Calculated properties

1. Mn<sub>2</sub>Fe<sub>5</sub>Co (P-6m2, #187): DFT-r2SCAN (remark: doubtful) maximum local spin moment 3.582 μB
2. In17BiAs18 (R3m): DFT-r2SCAN (remark: doubtful) maximum local spin moment 0.024 μB
3. Sr<sub>3</sub>NiPbO<sub>6</sub> (R-3c, #167): DFT-r2SCAN maximum local spin moment 1.628 μB
4. H<sub>3</sub>OBr (R3m, #160), N replacing O, on 1 of 9 sublattice sites: r2SCAN+D3(BJ) (remark: doubtful: differences from other cells or methods may come from unequal k-meshes, smearings or other settings) maximum local spin moment 0.283 μB
5. manganese(II) fluorosulfate (P-3, #147), neutral S vacancy, cell size N<sub>atoms</sub> = 33: DFT-r2SCAN (remark: doubtful: the result may have an error that comes from the set-up or the analysis) maximum local spin moment 3.018 μB
6. inverse Heusler Fe2CoSi (F-43m), (110) surface, 7.8 Å film: r2SCAN+rVV10 maximum local spin moment 2.986 μB
7. NpAl4 (Imma), (100) surface, 8.8 Å film: PBEsol+D3(BJ) (remark: not the ground state) maximum local spin moment 3.709 μB
8. Cs2AuMnBr6 (I4/mmm), (100) surface, 3.9 Å film: DFT-HSE06 maximum local spin moment 4.052 μB
9. Al2SiO5 (Pnnm), Sb substituting for Si, 1 in 4: AM05 (remark: doubtful: differences from other cells or methods may come from unequal k-meshes, smearings or other settings) maximum local spin moment 0.211 μB
10. CsCrTe2 (R-3m), (11-20) surface, 6.2 Å film: HSEsol maximum local spin moment 3.708 μB
11. FeB4O7 (Cmcm), Al substituting for Fe, 1 in 4: DFT-r2SCAN (remark: doubtful: the run may have ended in a false, metastable or unconverged electronic or spin state) maximum local spin moment 3.254 μB
12. (100)-oriented BaLaFeO<sub>4</sub> surface (I4mm, #107), 5.6 Å thick layer: DFT-r2SCAN maximum local spin moment 3.939 μB
13. (100)-oriented CaMnF<sub>6</sub> surface (C2/m, #12), 3.9 Å thick layer: DFT-r2SCAN (remark: doubtful: the result may have an error that comes from the set-up or the analysis) maximum local spin moment 2.516 μB
14. Mn<sub>6</sub>Fe<sub>5</sub>Ge (Cmmm, #65): DFT-PBEsol (remark: doubtful) maximum local spin moment 2.006 μB
15. Fe3Se4 (R-3): HISS maximum local spin moment 3.074 μB; vs experiment: Fe3Se4 (monoclinic Cr3S4 type, C2/m): ordered moment 2.27 μB (powder, for Fe, 4.2 K, neutron diffraction)
16. CrAl (Fd-3m), Fe substituting for Cr, 1 in 16: mBEEF (remark: doubtful) maximum local spin moment 3.175 μB